[DFT-r2SCAN] ScZnRhO4 in Imma: cell length a = 6.128 Å, b lattice parameter = 6.156 Å, unit cell dimension c = 8.406 Å
[DFT-HSE06] MgCdTe2 in Cm: cell length a = 15.28 Å, b lattice parameter = 4.612 Å, unit cell dimension c = 7.964 Å
[DFT-r2SCAN] Zn4SSe3 in P-43m, As substituting for S, 1 in 4: cell length a = 5.610 Å, average nearest-neighbor distance at the 4-coordinate dopant site = 2.391 Å, relative change in volume per atom = 0.738 %
[DFT-r2SCAN] HfMoGa6 in P4/mmm, Ta_Hf, sublattice concentration 1/4: cell length a = 3.796 Å, unit cell dimension c = 8.677 Å, average nearest-neighbor distance at the 12-coordinate dopant site = 2.820 Å, relative change in volume per atom = -0.941 %
[DFT-r2SCAN] fergusonite YNbO4 in C2/c, Ru substituting for Nb, 1 in 4: cell length a = 7.001 Å, b lattice parameter = 10.99 Å, unit cell dimension c = 5.054 Å, average nearest-neighbor distance at the 4-coordinate dopant site = 1.866 Å, relative change in volume per atom = -0.704 %
[DFT-r2SCAN] CaCu3O4 in Cmmm, S_O, 25% S substitution: cell length a = 5.615 Å, b lattice parameter = 11.58 Å, unit cell dimension c = 3.614 Å, average nearest-neighbor distance at the 3-coordinate dopant site = 2.203 Å, relative change in volume per atom = 21.82 %
[DFT-r2SCAN] Ta3W3Mo2 in Amm2: cell length a = 4.532 Å, b lattice parameter = 9.072 Å, unit cell dimension c = 6.404 Å
[r2SCAN+D3(BJ)] ZrTaSn2S8 in P2/m: cell length a = 6.219 Å, b lattice parameter = 3.577 Å, unit cell dimension c = 11.78 Å
[DFT-r2SCAN] Nb3B2 in P4/mbm, Cd substituting for Nb (12-fold site), 1 in 18: cell length a = 6.211 Å, unit cell dimension c = 3.303 Å, average nearest-neighbor distance at the 12-coordinate dopant site = 2.768 Å, relative change in volume per atom = 0.413 %
[DFT-PBEsol] KH4MnO2Cl3 in P-1: cell length a = 6.295 Å, b lattice parameter = 6.898 Å, unit cell dimension c = 9.159 Å
[DFT-PBEsol] silicon(IV) oxide in P1, S_O (site 8 of 8), sublattice concentration 1/40: cell length a = 4.917 Å, b lattice parameter = 7.171 Å, unit cell dimension c = 7.123 Å, average nearest-neighbor distance at the 2-coordinate dopant site = 2.110 Å, relative change in volume per atom = 1.295 %
[DFT-r2SCAN] Cu3SbTe4 in Pmn21: cell length a = 8.560 Å, b lattice parameter = 7.358 Å, unit cell dimension c = 7.074 Å
[DFT-r2SCAN] MgV2O4 in I41/amd (remark: not the ground state): cell length a = 5.934 Å, unit cell dimension c = 8.390 Å
[DFT-r2SCAN] InSnBi in F-43m, Tl_In, sublattice concentration 1/8: cell length a = 7.419 Å, average nearest-neighbor distance at the 4-coordinate dopant site = 3.266 Å, relative change in volume per atom = 0.448 %
[DFT-r2SCAN] Th3P4-type La3Te4, Se_Te, sublattice concentration 1/16: cell length a = 9.683 Å, average nearest-neighbor distance at the 9-coordinate dopant site = 3.417 Å, relative change in volume per atom = -1.051 %
[r2SCAN+D3(BJ)] Ga4TeSe3 in Pmn21, Bi substituting for Te, 1 in 4: cell length a = 3.795 Å, b lattice parameter = 16.58 Å, unit cell dimension c = 6.678 Å, average nearest-neighbor distance at the 3-coordinate dopant site = 2.721 Å, relative change in volume per atom = -0.201 %
[DFT-r2SCAN] YWN3 in C2/c: cell length a = 11.01 Å, b lattice parameter = 9.484 Å, unit cell dimension c = 6.244 Å, mass per unit volume = 6.878 g/cc, mean nearest-neighbour distance = 1.925 Å, conventional unit cell angle β = 111.2 deg
[DFT-r2SCAN] Fe2Pt5Pd5 in C2/m: cell length a = 11.64 Å, b lattice parameter = 3.871 Å, unit cell dimension c = 8.741 Å
[DFT-r2SCAN] Heusler NbRu2Al, Co_Ru, sublattice concentration 1/16: cell length a = 6.140 Å, average nearest-neighbor distance at the 8-coordinate dopant site = 2.639 Å, relative change in volume per atom = -0.697 %
[DFT-r2SCAN] KNa2Cu3P2 in R-3m, Mg substituting for Na, 1 in 8: cell length a = 5.213 Å, average nearest-neighbor distance at the 14-coordinate dopant site = 3.117 Å, relative change in volume per atom = -1.608 %
[DFT-r2SCAN] tantalum tetratelluride in P4/mcc, vanadium-for-tantalum substitution, sublattice concentration 1/8: cell length a = 6.595 Å, unit cell dimension c = 6.981 Å, average nearest-neighbor distance at the 8-coordinate dopant site = 2.845 Å, relative change in volume per atom = -0.146 %
[DFT-r2SCAN] Co3Ga2Al2 in R-3m: cell length a = 3.997 Å, unit cell dimension c = 19.25 Å, mass per unit volume = 6.923 g/cc, mean nearest-neighbour distance = 2.415 Å, shortest nearest-neighbor distance = 2.400 Å
[DFT-r2SCAN] anti-Th3P4-type Y4Sb3: cell length a = 9.203 Å [expt.: a = 9.05 Å (diffraction)]
[DFT-r2SCAN] Sr2MgAg4Ga3 in P-4m2: cell length a = 4.486 Å, unit cell dimension c = 11.14 Å